Computed values

ferroelectric LiNbO3 (R3c), -0.8% uniaxial strain along [0001]
functional: DFT-PBEsol
remark: without LO-TO splitting
highest zone-center phonon: 879 cm⁻¹
experiment: unstrained LiNbO3 (R-3): highest zone-centre phonon = 738 cm⁻¹ (powder, Raman scattering)

Mg₂AsI (R3m), +3% uniaxial strain along [11-20]
functional: MACE-MPA-0 (machine-learned potential)
remark: without LO-TO splitting
highest zone-center phonon: 320 cm⁻¹

SrMgNb₂O₆ (P4/mmm)
functional: MACE-MPA-0 (machine-learned potential)
remark: without LO-TO splitting
highest zone-center phonon: 709 cm⁻¹

Pb₃Hg₃Zn₂Se₈ (Cmm2)
functional: DFT-PBEsol
remark: without LO-TO splitting
highest zone-center phonon: 196 cm⁻¹

alpha-titanium (P6₃/mmc), +2.4% biaxial strain in the (0001) plane, other dimensions held
functional: DFT-PBE
remark: without LO-TO splitting
highest zone-center phonon: 170 cm⁻¹

Ge7C (P3m1)
functional: GFN1-xTB (tight binding)
remark: without LO-TO splitting
highest zone-center phonon: 511 cm⁻¹

CoFe₃ (P4/mmm)
functional: MEAM (force field)
remark: without LO-TO splitting
highest zone-center phonon: 294 cm⁻¹

LuF3 (P-3m1)
functional: SevenNet-0 (machine-learned potential)
remark: without LO-TO splitting
highest zone-center phonon: 446 cm⁻¹
experiment: LuF3 (Pnma): highest zone-centre phonon = 528 cm⁻¹ (295 K, polarized Raman)

InGaPSb (P3m1)
functional: PET-OMat-S (machine-learned potential)
remark: without LO-TO splitting
highest zone-center phonon: 309 cm⁻¹

InSbSeTe₂, freestanding sheet, on the lattice of BiSbSeTe2
functional: PET-OMat-S (machine-learned potential)
remark: without LO-TO splitting
highest zone-center phonon: 166 cm⁻¹

SnSi₇ (P4̄3m), -1% biaxial strain in the (001) plane
functional: AM05
remark: without LO-TO splitting
highest zone-center phonon: 480 cm⁻¹

RuCoAl₂ (P4/mmm)
functional: DFT (LDA)
remark: without LO-TO splitting
highest zone-center phonon: 394 cm⁻¹